Calculated properties

With PBEsol, we obtain for MgCd₂STe₂ [I4̄m2, #119] a bulk modulus of 45 GPa.

Calculations on PdS₂Cl₆ [P1̄, #2] (at 4 GPa) with PET-OMAD-S+D3(BJ) (machine-learned potential) (remark: doubtful: it relaxed to a cell whose proportions differ from the given one's by over 8%; without LO-TO splitting) yield a highest zone-center phonon of 498 cm⁻¹.

Calculations on Ga₂Al₂NSb₃ [Cm, #8] with LDA yield a formation energy of -0.13 eV per atom.

With r²SCAN, we obtain for Au₃In [Pmmn, #59] (remark: without LO-TO splitting) a highest zone-center phonon of 153 cm⁻¹.

Calculations on Pb₃CdSTe₃ [R3m, #160] with r²SCAN yield an electron effective mass of 0.22 electron masses.

With r²SCAN, we obtain for AuCuAl [P3m1, #156] (on the lattice of AuCuZn) a mean distance to the nearest neighbour of 2.563 Å and a mean distance from the Al site to its 11 nearest neighbours of 2.739 Å.

Calculations on Hf₄CoAg [P4/mmm, #123] with optPBE-vdW yield a volume of 19.3 Å³ per atom.

With PBEsol, we obtain for Fe₅Ru [Cmmm, #65] a lowest optical phonon at the zone centre (negative if imaginary) of 163.7 cm⁻¹.

Calculations on Ga₃AlN₃P [R3m, #160] (+2% biaxial strain in the (0001) plane, other dimensions held) with r²SCAN yield a mean distance to the nearest neighbour of 2.022 Å, a shortest distance from Ga to its first shell of neighbours of 2.028 Å and a longest distance from Ga to its first shell of neighbours of 2.234 Å.

Calculations on NbPd₂Pt [P4/mmm, #123] with MACE-MPA-0 (machine-learned potential) yield a shear modulus (Hill average) of 74.95 GPa, a Young's modulus (Hill average) of 198.1 GPa, an elastic constant C11 of 292.6 GPa, an elastic constant C12 of 156.2 GPa, an elastic constant C13 of 139.0 GPa and an elastic constant C33 of 230.6 GPa.

With HSE06+D3(BJ), we obtain for ordered Y₂GeBr₁.₅Cl₀.₅ [Cm, #8] a volume of 27.2 Å³ per atom.

With PBEsol, we obtain for MnRh₂Al₃ [P4/mmm, #123] (on the lattice of MnCo2Al3) a density of states within about 0.2 eV of the Fermi level of 0.462 states/eV per atom, a spin polarisation near the Fermi level of -65.80 % and a largest spin moment on one atom of 1.494 μB.

Calculations on GaAlNAs [P4̄m2, #115] (on the lattice of GaAlNP) with PET-OMat-S (machine-learned potential) yield a lowest optical phonon at the zone centre (negative if imaginary) of 61.63 cm⁻¹.

With LDA, we obtain for HfMoVN₃ [Imm2, #44] a density of states within about 0.2 eV of the Fermi level of 0.566 states/eV per atom.

With PBEsol+SOC, we obtain for Au₂TiAl [Fm3̄m, #225] a density of states within about 0.2 eV of the Fermi level of 0.575 states/eV per atom.

Calculations on NbW₃S₈ [R3̄m, #166] with BEEF-vdW yield a volume of 19.9 Å³ per atom.

With r²SCAN, we obtain for InGa3Sb4 [Pm] a mean distance from Sb to its 4 nearest neighbours of 2.704 Å.

With HSE06, we obtain for Zn₃Al [Pm3̄m, #221] a density of states within about 0.2 eV of the Fermi level of 0.243 states/eV per atom and a mean Fermi velocity of 15.65 10⁵ m/s.

With PBEsol, we obtain for YLaAl2Si2 [P-3m1] (on the lattice of CaLaAl2Si2) (remark: doubtful) a Drude plasma energy (in the basal plane) of 2.853 eV.

Calculations on HfSc₃Ga₄Sb₄ [I4mm, #107] (on the lattice of HfTi3Ga4Sb4) with OFR2 yield a density of states within about 0.4 eV of the Fermi level of 0.541 states/eV per atom.

With SCAN, we obtain for Pb₃SnSeTe₃ [P4/mmm, #123] (+2% biaxial strain in the (001) plane) an energy relative to the unstrained cell of 9.873 meV/atom and a mean in-plane stress, positive in tension of 2.255 GPa.

With r2SCAN50, we obtain for Ba₅Ta₄O₁₅ [P3̄m1, #164] a computed band gap of 7.93 eV. In the lab, it shows a band gap of 3.98 eV (powder, UV-vis diffuse reflectance).

With PET-MAD-S 1.6 (machine-learned potential), we obtain for BaTa₂As₂O₁₁ [R3̄m, #166] (-1.2% biaxial strain in the (11-20) plane) an energy relative to the unstrained cell of 2.119 meV/atom and a mean in-plane stress, positive in tension of -1.847 GPa.

Calculations on BaCuZnAl [R3m, #160] with r2SCAN+SOC yield a volume of 24.0 Å³ per atom.

With PBEsol, we obtain for ordered Hf₀.₅Ti₁.₅Ge [I4mm, #107] a volume of 16.5 Å³ per atom.

Calculations on Li₂Bi₂O₂SSe [P4mm, #99] with PBEsol yield an electron effective mass of 0.25 electron masses.

With HSE06, we obtain for KVI₃ [P6₃/mmc, #194] (remark: not the ground state) a computed band gap of 3.30 eV.

With r²SCAN, we obtain for ordered Sc₀.₅In₀.₅N [P4̄m2, #115] a highest zone-centre vibration of the computed cell of 630.5 cm⁻¹ and an energy of mixing from InN and ScN in the F-43m structure of 0.770 meV/atom.

Calculations on ScBiO₃ [Cc, #9] (+3% biaxial strain in the (001) plane) with PBEsol yield a volume of 14.0 Å³ per atom. When unstrained ScBiO3 (C2) is measured, the volume is 13.73 Å³/atom (diffraction).

With r2SCAN+D4, we obtain for Sr3InPO3 [P63/mmc] (remark: doubtful) a hole mass (harmonic mean over directions) of 1.018 m_e.

Calculations on SrLiO₂ [P4/mmm, #123] with MACE-MPA-0 (machine-learned potential) (remark: without LO-TO splitting) yield a highest zone-center phonon of 474 cm⁻¹.

With PBEsol, we obtain for ordered Sn₀.₅Si₀.₅O₂ [I4̄, #82] a volume of 17.8 Å³ per atom.